Simulation summary

In the lab, V (bcc, Im-3m) shows a mean surface energy of 2.5 J/m². vdW-DF gives the V (001) surface (Fd-3m) (8.0 Å thick) (remark: doubtful: it includes the strain energy of another functional's geometry) an E_surf of 2.64 J/m2.
DFT-r2SCAN predicts that the (11-20) surface of Zn4SSe2Te (R3m) (4.0 Å film) has an E_vac − E_VBM of 5.99 eV.
DFT-r2SCAN gives cobalt replacing nickel (Co_Ni) in lithium nickel copper oxide (Li2NiCuO4) (P2/m) (1 out of 4) a ΔE_sub of -0.58 eV.
MACE-MPA-0 (machine-learned potential) predicts that AsCo2LaN (Cmcm) has a volume per atom of 14.2 Å³ per atom.
DFT-r2SCAN gives lead replacing silicon (Pb_Si) in platinum silicide (Pt3Si) (C2/m) (1 out of 8) a ΔE_sub of 2.63 eV.
MACE-MPA-0 (machine-learned potential) predicts that HfMg2NP3Ti (C2/m) has an elastic Debye temperature θD of 451.4 K.
DFT-r2SCAN gives a (100)-oriented surface of rhodium platinum germanide (RhPtGe2) (Pmn2_1) (9.1 Å thick) a work function φ of 4.76 eV.
r2SCAN+SOC predicts that a neutral Ba vacancy in Ba2Pd6SnP (R-3m) (30-atom cell, from the pure elements) (remark: doubtful: it includes the strain energy of another functional's geometry) has an energy of formation of 3.66 eV.
DFT-r2SCAN predicts that Al substituting for Mg in MgHgTe2 (C2/c) (25% Al) has a lattice parameter along the a axis of 7.398 Å, a b-axis length of 4.613 Å, a unit cell dimension c of 14.38 Å, an average distance from the dopant site to its 4 nearest neighbors of 2.714 Å and a ΔV/V (per-atom volumes) of -8.125 %.
DFT-PBEsol gives the (11-20) surface of RuNi2Cu (R3m) (7.7 Å film) (remark: doubtful) a magnetization M of 0.24 μ_B/atom.
DFT-HSE06 gives the intermetallic Y4Au5In (110) surface (P4/mmm) (5.0 Å thick) a near-Fermi-level density of states (DOS, window half-width ≈ 0.2 eV) of 0.602 states/eV per atom.
DFT (LDA) gives BiLaO2Se (P2_1/m) a calculated Eg of 2.15 eV.
vdW-DF2 predicts that Ca2Cu2Ga (C2/c) has a near-Fermi-level density of states (DOS, window half-width ≈ 0.2 eV) of 0.615 states/eV per atom.
Experimentally, undoped GeBi4Te7 (P-3m1) has a band gap of 0.21 eV (powder, temperature dependence of resistivity in the intrinsic region). AK13 gives Li substituting for Bi (site 2 of 2) in GeBi4Te7 (P-3m1) (25% Li) a calculated largest Eg near the Fermi energy of 0.231 eV and a calculated HOMO-LUMO energy gap ΔEHL of 0.000 eV.
rMS-RPBEl gives calcium magnesium nitride (Ca6Mg2N) (Fm-3m) a near-Fermi-level density of states (DOS, window half-width ≈ 0.4 eV) of 0.752 states/eV per atom.
r2SCAN+D3(BJ) gives phosphorus replacing selenium (P_Se) (site 3 of 3) in zirconium tin selenide (ZrSn2Se6) (P-3m1) (1 out of 24) a max. atomic spin moment ms of 0.273 μ_B.
DFT-r2SCAN predicts that a neutral Mg vacancy (site 3 of 3) in Mg3CdZn3O7 (Cm) (28-atom cell) has an average outward displacement of the defect's nearest neighbors of 0.343 Å and a maximum host-atom displacement of 0.386 Å.
r2SCAN+D3(BJ) predicts that Pt2S5TaTe (Cm) has a density ρ of 7.694 g/cm³, an average distance from each atom to its closest neighbor of 2.410 Å, a lattice parameter along the a axis of 13.22 Å, a b-axis length of 3.508 Å, a unit cell dimension c of 8.289 Å and an angle β between the conventional lattice vectors a and c of 105.3 °.
DFT-r2SCAN predicts that titanium replacing niobium (Ti_Nb) in cesium silver niobium selenide (Cs2AgNbSe4) (Fddd) (1 out of 4) has a calculated largest Eg near the Fermi energy of 1.972 eV and a calculated HOMO-LUMO energy gap ΔEHL of 0.000 eV.
DFT-PBEsol predicts that the intermetallic IrIn2 (101) surface (I4/mcm) (6.4 Å thick) has a near-Fermi-level density of states (DOS, window half-width ≈ 0.2 eV) of 0.505 states/eV per atom.
SevenNet-l3i5 (machine-learned potential) gives VMoPd4 (P4/mmm) a volume per atom of 15.0 Å³ per atom.
DFT-r2SCAN gives strontium chloride (SrCl4) (P-1) a lattice parameter along the a axis of 5.321 Å, a b-axis length of 7.852 Å, a unit cell dimension c of 7.853 Å, a density ρ of 2.606 g/cm³, an average distance from each atom to its closest neighbor of 2.529 Å and a shortest interatomic distance of 2.078 Å.
HSE06+D3(BJ) gives selenium replacing sulfur (Se_S) in O3S (P2_1/c) (1 out of 8) (remark: doubtful: it includes the strain energy of another functional's geometry) a ΔE_sub of 3.54 eV.
DFT-r2SCAN gives ClHMnO (Cmc2_1) a lattice parameter along the a axis of 3.490 Å, a b-axis length of 6.032 Å and a unit cell dimension c of 10.29 Å.
DFT-r2SCAN predicts that a neutral selenium monovacancy (v_Se) (site 4 of 4) in molybdenum vanadium selenide (Mo3VSe8) (P-6m2) (supercell of 36 atoms) has a total magnetization of the cell of 2.972 μ_B and a max. atomic spin moment ms of 1.090 μ_B.
DFT-r2SCAN gives intermetallic Ti3Ru (Fm-3m) a ΔEf of -0.37 eV atom⁻¹.
DFT-r2SCAN gives intermetallic MgScPt (P-62m) a lattice parameter along the a axis of 7.060 Å, a unit cell dimension c of 3.938 Å, a density ρ of 7.748 g/cm³, an average distance from each atom to its closest neighbor of 2.735 Å and a shortest interatomic distance of 2.651 Å.
DFT-r2SCAN gives AlAsGaInP2 (C2) a hole effective mass mh* harmonically averaged over directions of 0.243 mₑ, a G_VRH of 43.21 GPa, an E_VRH of 109.2 GPa, an excess enthalpy over a mechanical mixture of Imm2 InAl2P2As and Imm2 InGa2P2As of 1.831 meV/atom, a VRH Poisson's ratio of 0.263 and a Vickers hardness (empirical model) of 6.525 GPa.
LAK gives a neutral Se vacancy in ZrNbSe2Te2 (P2/m) (24-atom cell) a near-Fermi-level density of states (DOS, window half-width ≈ 0.4 eV) of 0.434 states/eV per atom.
DFT-HSE06 predicts that intermetallic Pt6Ag2Zn (Fmmm) has a volume per atom of 15.4 Å³ per atom.
r2SCAN+rVV10 predicts that a 2D sheet of O2PbS2SrZn2 (P3m1) (1L) has an average electron effective mass of 0.69 mₑ.
DFT-PBEsol gives the neutral titanium self-interstitial (Ti_i) in titanium germanide (Ti2Ge) (P4/nmm) (supercell of 24 atoms) a near-Fermi-level density of states (DOS, window half-width ≈ 0.4 eV) of 0.896 states/eV per atom.